{"compound": "Ta2TcRu", "space_group": "Fm-3m", "method": "DFT (r2SCAN)", "mean atomic volume [Å^3/atom]": 16}
{"compound": "Sc2Ti5B6N4", "space_group": "R-3m", "method": "DFT-PBE", "mean atomic volume [Å^3/atom]": 9}
{"compound": "Zn2SiO4-II", "experiment": "Zn2SiO4 (R-3): volume = 12.42 Å³/atom (diffraction)", "method": "DFT-PBE", "mean atomic volume [Å^3/atom]": 12}
{"compound": "HgCd2", "space_group": "P-3m1", "system": "no spin", "method": "DFT (r2SCAN)", "mean atomic volume [Å^3/atom]": 23}
{"compound": "tetragonal rubidium niobium oxide RbNbO3", "space_group": "P4mm", "experiment": "RbNbO3 (P-1): volume = 17.24 Å³/atom (diffraction)", "method": "DFT (r2SCAN)", "mean atomic volume [Å^3/atom]": 16}
{"compound": "orthorhombic potassium tantalum sulfide KTaS3", "space_group": "Cmc21", "method": "DFT (r2SCAN)", "mean atomic volume [Å^3/atom]": 28}
{"compound": "CaTm2O4", "space_group": "Fd-3m", "method": "DFT-PBE", "mean atomic volume [Å^3/atom]": 15}
{"compound": "cubic V-Rh-Ga compound V4Rh7Ga4", "space_group": "P-43m", "method": "DFT (r2SCAN)", "mean atomic volume [Å^3/atom]": 14}
{"compound": "cubic K2ReCl6", "experiment": "volume = 26.64 Å³/atom (diffraction)", "method": "DFT-PBE", "mean atomic volume [Å^3/atom]": 28}
{"compound": "Cr2Be3Ga", "space_group": "R-3m", "method": "DFT (r2SCAN)", "mean atomic volume [Å^3/atom]": 11}
{"compound": "cubic Fe-Ru-Al compound FeRuAl2", "space_group": "Fm-3m", "method": "DFT (LDA)", "mean atomic volume [Å^3/atom]": 12}
{"compound": "Cs2CrBr4", "space_group": "Cmce", "method": "r2SCAN+U+rVV10", "mean atomic volume [Å^3/atom]": 36}
{"compound": "Li2CO3", "space_group": "C2221", "experiment": "Li2CO3 (C2/c): volume = 9.73 Å³/atom (diffraction)", "method": "DFT (r2SCAN)", "mean atomic volume [Å^3/atom]": 10}
{"compound": "SmScP2", "space_group": "R-3m", "method": "DFT (r2SCAN)", "mean atomic volume [Å^3/atom]": 22}
{"compound": "rhombohedral Ta2AsTe2", "space_group": "R3m", "method": "DFT (r2SCAN)", "mean atomic volume [Å^3/atom]": 24}
{"compound": "MnNi6GeTe", "space_group": "Cmcm", "method": "r2SCAN+rVV10", "mean atomic volume [Å^3/atom]": 13}
{"compound": "tetragonal Ni-Ir-Be compound Ni2Ir3Be", "space_group": "P4/mmm", "method": "DFT (r2SCAN)", "mean atomic volume [Å^3/atom]": 12}
{"compound": "RbSCN", "space_group": "R3m", "method": "DFT (r2SCAN)", "mean atomic volume [Å^3/atom]": 25}
{"compound": "Sr2NiH5", "space_group": "Pmn21", "method": "hybrid DFT (HSE06)", "mean atomic volume [Å^3/atom]": 13}
{"compound": "cubic CsSiCl3", "space_group": "Pm-3m", "method": "r2SCAN+rVV10", "mean atomic volume [Å^3/atom]": 27}
{"compound": "(H3O)Na2(HF)(HF2)2F", "space_group": "C2/m", "method": "r2SCAN+rVV10", "mean atomic volume [Å^3/atom]": 10}
{"compound": "tetragonal Cs2CeI4Cl2", "space_group": "I4/mmm", "method": "r2SCAN+rVV10", "mean atomic volume [Å^3/atom]": 42}
{"compound": "tetragonal C8H20NCl5", "space_group": "P-42m", "method": "r2SCAN+D4", "mean atomic volume [Å^3/atom]": 11}
{"compound": "orthorhombic cobalt rhodium chloride Co2RhCl6", "space_group": "Pnnm", "method": "r2SCAN+rVV10", "mean atomic volume [Å^3/atom]": 20}
{"compound": "Ti5CrSi4", "space_group": "P4/m", "system": "no spin", "method": "DFT (r2SCAN)", "mean atomic volume [Å^3/atom]": 15}
{"compound": "tetragonal sodium gallium oxide Na5GaO4", "space_group": "P-4m2", "experiment": "Na5GaO4 (Pbca): volume = 13.79 Å³/atom (diffraction)", "method": "DFT (r2SCAN)", "mean atomic volume [Å^3/atom]": 14}
{"compound": "tetragonal cesium copper selenide CsCu4Se4", "space_group": "I4/m", "method": "DFT (r2SCAN)", "mean atomic volume [Å^3/atom]": 22}
{"compound": "monoclinic lithium aluminum sulfide Li3AlS3", "space_group": "C2/m", "method": "r2SCAN+rVV10", "mean atomic volume [Å^3/atom]": 18}
{"compound": "monoclinic lanthanum aluminum hafnium oxide LaAlHfO5", "space_group": "C2/c", "method": "DFT-PBE", "mean atomic volume [Å^3/atom]": 14}
{"compound": "cubic rubidium manganese chloride Rb2MnCl6", "space_group": "Fm-3m", "experiment": "volume = 26.45 Å³/atom (diffraction)", "method": "r2SCAN+U", "mean atomic volume [Å^3/atom]": 27}
{"compound": "hexagonal zirconium iron hydride Zr2FeH3", "space_group": "P63/mmc", "method": "DFT (r2SCAN)", "mean atomic volume [Å^3/atom]": 11}
{"compound": "rhombohedral ordered Cs0.8K0.2Au", "space_group": "R-3m", "method": "DFT-PBE", "mean atomic volume [Å^3/atom]": 49}